Calculated properties

## CaCdCu20Mg3Zn15 (space group R3m, rhombohedral)
r2SCAN results
energy of formation: -0.04 eV per atom

## KNaO6TaW (space group P4bm, tetragonal)
r2SCAN results
energy of formation: -2.59 eV per atom

## Pb5Po2Te2 (space group P4/nmm, tetragonal)
r2SCAN+rVV10 results
energy of formation: -0.31 eV per atom

## SrCaNi2H6 (strontium calcium nickel hydride) (space group P4/nmm, tetragonal)
r2SCAN results
energy of formation: -0.48 eV per atom

## SrIn2As2 (strontium indium arsenide) (space group P63/mmc, hexagonal)
r2SCAN results
energy of formation: -0.81 eV per atom

## Fr2Cs2Se (francium cesium selenide) (space group R-3m, rhombohedral)
r2SCAN results
energy of formation: -0.71 eV per atom

## Ca2F2O2 (space group C2/m, monoclinic)
r2SCAN+rVV10 results
energy of formation: -3.15 eV per atom

## AsPr2S2Se3Zn4 (space group R3m, rhombohedral)
PBEsol results
energy of formation: -1.06 eV per atom

## W2Si3 (tungsten silicide) (space group I4/mmm, tetragonal)
r2SCAN results
energy of formation: -0.06 eV per atom

## La2IrB2 (lanthanum iridium boride) (space group Immm, orthorhombic)
PBEsol results
energy of formation: -0.17 eV per atom

## Tm3S4 (thulium sulfide) (space group Pmmm, orthorhombic)
r2SCAN+rVV10 results
energy of formation: -2.36 eV per atom

## AuScS2 (gold scandium sulfide) (space group R-3m, rhombohedral)
HSE06 results
energy of formation: -1.38 eV per atom

## scandium(III) oxide (Sc2O3) (space group C2/m, monoclinic)
r2SCAN0 results
energy of formation: -3.87 eV per atom
experiment: Sc2O3 (Ia-3): formation enthalpy -1905 kJ/mol, or -3.949 eV/atom

## CoNiSb2YZr (space group R3m, rhombohedral)
r2SCAN results
energy of formation: -0.85 eV per atom

## SrSn3O4 (strontium tin oxide) (space group P-62c, hexagonal)
HSE06 results
energy of formation: -1.66 eV per atom

## Tl2SrTe2 (space group P4/nmm)
rev-vdW-DF2 results
energy of formation: -0.82 eV per atom

## DyCu2Si2 (dysprosium copper silicide) (space group P-3m1, trigonal)
r2SCAN results
energy of formation: -0.28 eV per atom

## Cu6Ge2HI7 (space group P3m1, trigonal)
HSE06+D3 results
energy of formation: -0.20 eV per atom

## Be2B2O5 (space group Imm2)
HSEsol results
energy of formation: -2.65 eV per atom

## La4Tl3 intermetallic (space group R-3, rhombohedral)
r2SCAN results
energy of formation: -0.47 eV per atom

## Sr2CuBi intermetallic (space group Fm-3m, cubic)
r2SCAN+rVV10 results
energy of formation: -0.54 eV per atom

## α-NaAlO2 (space group R-3m)
r2SCAN results
energy of formation: -2.79 eV per atom
experiment: NaAlO2 (Pna21): formation enthalpy -1130 kJ/mol (298 K, thermochemical tables)

## Zr3V2Sn3 intermetallic (space group P63/mcm, hexagonal)
r2SCAN results
energy of formation: -0.46 eV per atom

## CuBe2BS4 (space group Pmn21)
r2SCAN results
energy of formation: -0.83 eV per atom